{"formula": "(010) Mo₂Ta₃ surface", "sg": "Fmmm", "case": "6.9-Å-thick slab", "xc": "DFT (PBEsol)", "electronic density of states near the Fermi level (within about 0.2 eV) [states/eV per atom]": 1.109}
{"formula": "rutile MgF2", "sg": "P42/mnm", "case": "neutral Mg vacancy, 24-atom cell, Mg-rich", "xc": "DFT (PBE)", "E_f [eV]": 12.6}
{"formula": "AlInO₁₄Sc₂Si₄", "sg": "C2", "xc": "PBE0", "theoretical bandgap [eV]": 6.6}
{"formula": "CaN₄Sr₃Zn₂", "sg": "Amm2", "xc": "DFT (PBEsol)", "formation energy from the elements [eV/atom]": -0.7}
{"formula": "TaV", "sg": "Pm3̄m", "xc": "DFT (PBE)", "remark": "doubtful: it includes the strain energy of another functional's geometry", "mixing energy relative to V and Ta in the Im3̄m structure [meV/atom]": 20.15}
{"formula": "(110) zincblende CdSe surface", "sg": "F4̄3m", "case": "4.3-Å-thick slab", "xc": "SevenNet-0 (machine-learned potential)", "surface energy [J/m2]": 0.2}
{"formula": "(112̄0) BiIn₂P surface", "sg": "R3m", "case": "4.4-Å-thick slab", "xc": "DFT (PBE)", "E_vac − E_CBM [eV]": 3.3}
{"formula": "CNb₃P₂", "sg": "R32", "case": "neutral O at an interstitial site, 24-atom supercell, referenced to the pure elements", "xc": "DFT (PBE)", "remark": "doubtful: it includes the strain energy of another functional's geometry", "E_f [eV]": -2.1}
{"formula": "TiO", "case": "(11-20) film, about 8 Å thick, with Si for the outermost Ti", "xc": "DFT (PBE)", "VBM depth below vacuum [eV]": 4.3}
{"formula": "AlGa₂N₃", "sg": "R3", "case": "substitutional Ge impurity at the Ga site (site 2 of 2), site fraction 1/16", "xc": "DFT (r2SCAN)", "substitutional energy [eV]": 3.1}
{"formula": "BiSb3Se3Te3", "sg": "Cm", "case": "P substituting for Se (next to 3 Bi and 3 Sb), 1 in 9", "xc": "r2SCAN+rVV10", "remark": "doubtful", "total magnetic moment per cell [μB]": 0.254, "highest spin magnetic moment among all atomic sites [μB]": 0.013}
{"formula": "(112̄0) Si₃Sn surface", "sg": "P3m1", "case": "film thickness: 6.0 Å, termination: H", "xc": "DFT (PBEsol)", "surface energy referenced to the bulk and molecular H₂ [J/m2]": 0.152}
{"formula": "GeO₄Si", "sg": "Cmmm", "case": "-2.25% (001) epitaxial strain, {001} in tetragonal indexing", "xc": "DFT-LDA", "theoretical largest energy gap near the Fermi level [eV]": 3.338, "theoretical E_gap (HOMO-LUMO) [eV]": 3.338}
{"formula": "PdSeTe", "sg": "P3m1", "case": "neutral Te vacancy, periodic cell with 27 atoms", "xc": "DFT (PBE)", "electronic density of states near the Fermi level (within about 0.4 eV) [states/eV per atom]": 0.488}
{"formula": "(010) CCsN surface", "sg": "Amm2", "case": "11.5-Å-thick slab", "xc": "DFT-LDA", "theoretical bandgap [eV]": 4.2}
{"formula": "HfZrSe2Te2", "sg": "P3m1", "xc": "r2SCAN+D3(BJ)", "electronic density of states near the Fermi level (within about 0.4 eV) [states/eV per atom]": 0.131}
{"formula": "BiSbSeTe₂", "case": "2D sheet", "xc": "DFT (PBE)", "cell parameter a [angstrom]": 4.277, "out-of-plane distance between the outermost atoms [angstrom]": 7.195}
{"formula": "Mg3La3Tl2Ga", "sg": "P-6", "xc": "LAK", "remark": "doubtful: it includes the strain energy of another functional's geometry", "energy of mixing ΔE_mix (reference states: MgLaTl and MgLaGa, both in space group P6̄2m) [meV/atom]": -0.244}
{"formula": "BaCa₄F₁₂Sr", "sg": "C2/m", "xc": "DFT (PBE)", "average bond length from Ba to its 8 closest atoms [angstrom]": 2.620, "average bond length from Sr to its 8 closest atoms [angstrom]": 2.511}
{"formula": "(101̄0) beta-Pt₂Si surface", "case": "16.9-Å-thick slab", "xc": "DFT-LDA", "WF [eV]": 5.2, "lab value": "Pt2Si (I4/mmm): work function = 5.6 eV (approximate mid-value of reported values)"}
{"formula": "(100) O₆SnSr₂Ti surface", "sg": "I4/m", "case": "11.2-Å-thick slab", "xc": "DFT (r2SCAN)", "average distance from each atom to its closest neighbor [angstrom]": 2.052, "vertical distance between the film's topmost and bottommost nuclei [angstrom]": 10.66, "shortest nearest-neighbor distance [angstrom]": 1.759}
{"formula": "PtTe2", "case": "(10-10) film, about 14 Å thick, with Se for the outermost Te", "xc": "DFT (PBEsol)", "WF [eV]": 5.2}
{"formula": "GaIn₅N₆", "sg": "P3m1", "xc": "DFT (PBE)", "theoretical E_gap (HOMO-LUMO) [eV]": 0.000}
{"formula": "WS2", "case": "As substituting for S in a sheet, 12.5% As", "xc": "DFT (PBE)", "WF [eV]": 5.7}
{"formula": "Nb₂O₈TiZr", "sg": "I4/mmm", "xc": "DFT (PBE)", "magnetization M [μB per atom]": 0.0}
{"formula": "MoSiTi", "sg": "Ima2", "case": "substitutional Ge impurity at the Si site, site fraction 1/8", "xc": "DFT (PBE)", "electronic density of states near the Fermi level (within about 0.4 eV) [states/eV per atom]": 0.784}
{"formula": "PtGeSb2Te5", "sg": "P3m1", "case": "In substituting for Ge, 1 in 4", "xc": "rev-vdW-DF2", "electronic density of states near the Fermi level (within about 0.4 eV) [states/eV per atom]": 0.506}
{"formula": "Bi3SbTe6", "case": "sheet", "xc": "hybrid DFT (HSE06)", "E_vac − E_CBM [eV]": 4.3}
{"formula": "rutile O₂V", "sg": "P4₂/mnm", "xc": "LAK", "electronic density of states near the Fermi level (within about 0.4 eV) [states/eV per atom]": 0.436, "electron spin polarization in an energy window around EF [%]": 99.87, "highest spin magnetic moment among all atomic sites [μB]": 1.140}
{"formula": "O₆Pb₂TiZr", "sg": "P4mm", "xc": "DFT (PBEsol)", "⟨ε∞⟩": 6.537, "mean long-wavelength refractive index": 2.557, "ne − no": -0.083, "lab value": "PbZr0.5Ti0.5O3 (alloy, P4mm): refractive index = 2.54 (film, ellipsometry at 633 nm); PbZr0.5Ti0.5O3 (perovskite, P4mm): electronic permittivity = 5.64 (film, spectroscopic ellipsometry)"}
{"formula": "SrAgCoAs2", "sg": "P4/nmm", "xc": "DFT (PBE)", "formation energy from the elements [eV/atom]": -0.6}
{"formula": "CaO₆PbTiZr", "sg": "I4̄", "xc": "PBE0", "remark": "doubtful: it includes the strain energy of another functional's geometry", "energy of mixing ΔE_mix (reference states: PbCaTi₂O₆ and PbCaZr₂O₆, both in space group I4̄2m) [meV/atom]": 4.372}